How well do first-principles methods describe pseudowollastonite (CaSiO3) (C2/c)?

Volume
- lab: 13.28 Å³/atom (diffraction)
- calculated, DFT (r2SCAN): 13.2 Å³/atom
- calculated, PBE0: 13.3 Å³/atom